Computed values

| Crystal | Symmetry | Case | Functional | Remark | Result | experiment |
|---|---|---|---|---|---|---|
| AlIn₃N₄ | P-43m, No. 215 | - | r2SCAN | - | volume per atom 14.1 Å³/atom | - |
| CdH₂O₂ | P-3m1, No. 164 | atomically thin sheet, 1 layer thick | LDA | doubtful | hole conductivity effective mass (directional harmonic mean) 1.155 m₀ | - |
| HfVS₄ | C2/m, No. 12 | atomically thin sheet, 1 layer thick | PBE+D3(BJ) | - | magnetic moment per atom 0.17 μB per atom | - |
| Ti₂Pt₂GeSi | R3m, No. 160 | (11-20) surface, 10.4 Å thin film | r²SCANh | - | calculated band gap 0.55 eV | - |
| Si₃CGe₂ | I-4m2, No. 119 | - | LDA | - | density of electronic states g(E) within roughly 0.4 eV on either side of the Fermi level 0.130 states/eV per atom | - |
| BiSbSTe2 | - | Sn substituting for Bi in a sheet, 1 in 4 | HSE06 | - | calculated largest energy gap near the Fermi level 0.460 eV; calculated occupied-unoccupied gap 0.000 eV | - |
| monoclinic MoTe₂ | - | atomically thin sheet, 1 layer thick | PBE+D3(BJ) | - | mean NN distance 2.724 angstrom; vertical distance between the top and bottom atoms 4.128 angstrom; cell parameter a 3.359 angstrom; cell length b 6.347 angstrom | - |
| NbWIr₂O₈ | Cmmm, No. 65 | - | optB88-vdW | - | density of electronic states g(E) within roughly 0.4 eV on either side of the Fermi level 0.319 states/eV per atom | - |
| rhombohedral Sb | - | substitutional As impurity (As_Sb), 3.12% As doping | LDA | doubtful: the k-mesh, or the interpolation on it, may be too coarse | density of electronic states g(E) within roughly 0.4 eV on either side of the Fermi level 0.221 states/eV per atom | - |
| Pd | Fd-3m, No. 227 | (001) surface, 8.4 Å thin film | r2SCAN | - | work function φ 4.89 eV | Pd (Fm-3m): work function = 5.12 eV (given as chemical potential of solid metal) |
| rutile-type SiO₂ | - | - | r2SCAN | - | volume per atom 7.8 Å³/atom | volume = 7.77 Å³/atom (diffraction) |
| Sc₅AlN₆ | C2/m, No. 12 | - | r2SCAN | - | calculated band gap 0.52 eV | - |
| In₂Al₂N₃P | Cm, No. 8 | (010) surface, 5.3 Å thin film | RPBE+D3 | - | electron affinity 4.23 eV | - |
| Al | - | (001) surface, 4.0 Å thin film | MEAM (force field) | - | surface energy σ 0.85 J/m² | Al (Fm-3m): mean surface energy = 0.98 J/m² (crystal-vapor) |
| yavapaiite-type BaMoP₂O₈ | - | - | PBEsol | - | cell parameter a 8.370 angstrom; cell length b 5.268 angstrom; c 7.726 angstrom; D_calc 4.136 g/cm³; mean NN distance 1.678 angstrom; ∠(a, c) of the conventional cell 93.94 ° | a = 8.178, b = 5.278, c = 7.802 Å (2 K, high-resolution neutron powder diffraction, on the paper's own axes) |
| Hf5CN4 | I4/m | neutral Hf vacancy (next to 2 C and 4 N), 30-atom cell, from the pure elements | SevenNet-0 (machine-learned potential) | - | E_form 3.00 eV | - |
| Y₂InN₃ | Immm, No. 71 | neutral In vacancy defect (Vac_In), 30-site supercell, all Δμ = 0 relative to the elemental phases | LDA | doubtful: it includes the strain energy of another functional's geometry | E_form 5.16 eV | - |
| CsRb₃H₄ | Pm-3m, No. 221 | - | PBEsol | - | cell parameter a 6.030 angstrom | - |
| PtSn₄ | Ccce, No. 68 | (110) surface, 5.6 Å thin film | r2SCAN | - | work function φ 4.47 eV | PtSn4 (orthorhombic PtSn4, Ccce): work function = 4.7 eV (film, (010) face, photoemission secondary electron cut-off) |
| HfPtGe₂ | Pmn2₁, No. 31 | (100) surface, 3.8 Å thin film | AM05 | - | electron affinity 3.90 eV | - |
| Ca₃BN₃ | P4/mmm, No. 123 | (110) surface, 10.1 Å thin film | LDA | doubtful: it includes the strain energy of another functional's geometry | surface energy σ 0.79 J/m² | - |
| clinopyroxene NaTiSi₂O₆ | - | neutral Ti vacancy defect (Vac_Ti), calculated in a cell of 40 atoms | PBE | - | calculated largest energy gap near the Fermi level 2.337 eV; calculated occupied-unoccupied gap 2.337 eV | - |
| GaS | R-3m, No. 166 | atomically thin sheet, 2-layer slab | r²SCAN+D3(BJ) | - | ionization energy 6.17 eV | GaS (P63/mmc): ionisation energy = 6.5 eV (ultraviolet photoemission in ultrahigh vacuum) |
| W2S3Se | Cm | sheet, 2 layers | HSE06@PBE | - | calculated lowest direct bandgap 1.878 eV | - |